Computed values

Q: What does SevenNet-l3i5 (machine-learned potential) give for AgBa₂CuF₂Te₂ (P-4m2)?
A: The average volume per atom is 24.7 Å³ per atom.

Task: estimate the HISS+SOC result for monoclinic Sn<sub>4</sub>Si<sub>9</sub>C (Cm).
Answer: average volume per atom 21.3 Å³ per atom

Task: estimate the DFT-PBEsol result for monoclinic Ba<sub>2</sub>SnIn (Cm) (-4.5% strain applied along the [100] axis) (remark: doubtful: it relaxed to a cell whose proportions differ from the given one's by over 8%).
Answer: average volume per atom 43.6 Å³ per atom

Q: What does DFT (r2SCAN) give for CaScSb2 (I4/mmm)?
A: The average volume per atom is 28.5 Å³ per atom.

Q: What does DFT-PBEsol give for BaCu2O4 (I41/a)?
A: The average volume per atom is 13.3 Å³ per atom.

Q: What does DFT (r2SCAN) give for tetragonal IrCoNi<sub>4</sub>Al<sub>6</sub> (I4mm)?
A: The average volume per atom is 12.0 Å³ per atom.

Task: estimate the BEEF-vdW result for orthorhombic Mg<sub>5</sub>Y (Cmmm).
Answer: average volume per atom 24.5 Å³ per atom

Q: What does r2SCAN+D3(BJ) give for tetragonal CSe<sub>2</sub> (P4<sub>2</sub>/mnm)?
A: The average volume per atom is 30.7 Å³ per atom.

Q: What does MACE-MPA-0 (machine-learned potential) give for Mg2PN3 (Cmc21) (-1.2% biaxial strain in the (100) plane)?
A: The average volume per atom is 10.9 Å³ per atom.
When unstrained Mg2PN3 (Cmc21) is measured, the volume is 10.87 Å³/atom (diffraction).

Task: estimate the hybrid DFT (HSE06) result for tetragonal BeCd<sub>3</sub>S<sub>4</sub> (I-42m).
Answer: average volume per atom 22.1 Å³ per atom

Q: What does hybrid DFT (HSE06) give for triclinic SnCd<sub>2</sub>ZnSe<sub>4</sub> (P1)?
A: The average volume per atom is 27.7 Å³ per atom.

Task: estimate the r2SCAN+rVV10 result for SiGe3 (Imm2).
Answer: average volume per atom 21.8 Å³ per atom

Q: What does rev-vdW-DF2 give for orthorhombic In<sub>2</sub>Te (Cmcm) (at 4 GPa)?
A: The average volume per atom is 28.6 Å³ per atom.

Task: estimate the DFT-PBEsol result for Pd5Au2Cu (I4/mmm) (+0.75% uniaxial strain along [100]).
Answer: average volume per atom 14.8 Å³ per atom

Task: estimate the HSE03 result for rhombohedral Mg<sub>4</sub>Co<sub>2</sub>NiZn (R-3m).
Answer: average volume per atom 15.9 Å³ per atom

Task: estimate the DFT-PBEsol result for ScC3O6H3 (R3m).
Answer: average volume per atom 8.5 Å³ per atom

Q: What does DFT-PBEsol give for tetragonal CaRhCoP<sub>2</sub> (I-4m2) (at 4 GPa)?
A: The average volume per atom is 14.1 Å³ per atom.

Task: estimate the DFT (r2SCAN) result for rhombohedral KTlInTiCl<sub>6</sub> (R3) (ε<sub>biax</sub> = -1% in the (11-20) plane).
Answer: average volume per atom 29.2 Å³ per atom

Q: What does DFT (LDA) give for tetragonal BaTiO<sub>3</sub> (-1.2% strain applied along the [110] axis)?
A: The average volume per atom is 12.3 Å³ per atom.
Experimentally, unstrained BaTiO3 (P4mm) has a volume of 12.81 Å³/atom (298 K, diffraction).

Q: What does DFT-PBEsol give for cubic Sr<sub>2</sub>AlNbO<sub>6</sub> (Fm-3m) (+1.2% strain applied along the [111] axis)?
A: The average volume per atom is 11.8 Å³ per atom.

Q: What does rVV10 give for rhombohedral Ga<sub>2</sub>S<sub>3</sub> (R-3m) (at 3 GPa)?
A: The average volume per atom is 18.5 Å³ per atom.
Measurements on Ga2S3 (Cc) at ambient pressure find a volume of 21.34 Å³/atom (294 K, diffraction).

Task: estimate the r2SCAN+SOC result for La4Au3Pb (Pmm2).
Answer: average volume per atom 29.2 Å³ per atom

Q: What does HSE06+D3 give for monoclinic C<sub>20</sub>H<sub>8</sub>S<sub>2</sub> (P2<sub>1</sub>/c) (at 6 GPa)?
A: The average volume per atom is 8.6 Å³ per atom.
Experimentally, C20H8S2 (P21/c) at ambient pressure has a volume of 10.75 Å³/atom (173 K, diffraction).

Task: estimate the r2SCAN+SOC result for trigonal Li<sub>3</sub>AcAs<sub>2</sub> (P-3m1).
Answer: average volume per atom 20.5 Å³ per atom

Task: estimate the MACE-MPA-0 (machine-learned potential) result for tetragonal Fe<sub>5</sub>Ga<sub>2</sub>Ge (I4/mmm).
Answer: average volume per atom 12.3 Å³ per atom

Task: estimate the r2SCAN+D3(BJ) result for Sc2Si4O11 (P-1) (at 6 GPa).
Answer: average volume per atom 12.9 Å³ per atom

Q: What does hybrid DFT (HSE06) give for cubic ReSTe (F-43m)?
A: The average volume per atom is 21.3 Å³ per atom.
Experiment gives ReSTe (F-43m) a volume of 21.19 Å³/atom (diffraction).

Q: What does hybrid DFT (HSE06) give for YAuZn (Pnma)?
A: The average volume per atom is 20.6 Å³ per atom.

Task: estimate the SevenNet-0 (machine-learned potential) result for Fe2Cu3Ge (P63/mmc).
Answer: average volume per atom 12.5 Å³ per atom

Q: What does PET-OMAD-S (machine-learned potential) give for cubic ScIn<sub>3</sub>N<sub>4</sub> (Pm-3m)?
A: The average volume per atom is 12.3 Å³ per atom.

Task: estimate the rev-vdW-DF2 result for rhombohedral AgCN (R3m) (ε<sub>biax</sub> = +0.5% in the (11-20) plane).
Answer: average volume per atom 18.5 Å³ per atom

Task: estimate the CHGNet 0.3.0 (machine-learned potential) result for tetragonal Pt<sub>2</sub>CoRu<sub>5</sub>Al<sub>8</sub> (I4/mmm) (ε<sub>biax</sub> = +2% in the (100) plane).
Answer: average volume per atom 13.8 Å³ per atom